At the vdW-DF-cx level, substitutional Cl on the O site (Cl_O) (next to 2 Sc) in La3ScO6 (Amm2, no. 38) (substituted fraction x = 1/18) shows a computed widest gap near the Fermi level of 3.329 eV and a computed gap between filled and empty levels of 0.206 eV.
At the HSE06 level, substitutional P on the Ti site (P_Ti) in Ruddlesden–Popper Sr3Ti2O7 (I4/mmm, no. 139) (substituted fraction x = 1/8) shows a computed widest gap near the Fermi level of 3.459 eV and a computed gap between filled and empty levels of 0.000 eV. As measured, undoped Sr3Ti2O7 (I4/mmm) has a band gap of 3.14 eV (powder, UV-visible diffuse reflectance).
According to HSE06+D3(BJ), a neutral I vacancy in ZrCl2I2 (P2/c) (30-atom cell) (remark: doubtful) has a computed widest gap near the Fermi level of 1.535 eV.
According to r2SCAN+D3(BJ)-ATM, substitutional Pt on the Be site (Pt_Be) in orthorhombic beryllium silicon nitride (substituted fraction x = 1/8) has a computed widest gap near the Fermi level of 2.739 eV and a computed gap between filled and empty levels of 0.524 eV.
According to DD-RSH-CAM, a neutral O vacancy (site 1 of 3) in Sr2TiPbO6 (P21/c) (40-atom cell) has a computed widest gap near the Fermi level of 3.074 eV and a computed gap between filled and empty levels of 3.074 eV.
According to vdW-DF2, Sn3Ge3Se4Te2 (Cm, no. 8) has a computed widest gap near the Fermi level of 0.363 eV and a computed gap between filled and empty levels of 0.363 eV.
At the HSE06 level, Cl substituting for Te in chalcopyrite CuGaTe2 (I-42d) (1 in 16) shows a computed widest gap near the Fermi level of 1.026 eV and a computed gap between filled and empty levels of 0.000 eV. In the lab, undoped CuGaTe2 (I-42d) shows a band gap of 1.2 eV.
At the LDA level, a neutral Te monovacancy (V_Te) (site 1 of 2) in ordered MoS0.5Se0.5Te (Pm, no. 6) (36 atoms/cell) shows a computed widest gap near the Fermi level of 0.396 eV and a computed gap between filled and empty levels of 0.396 eV.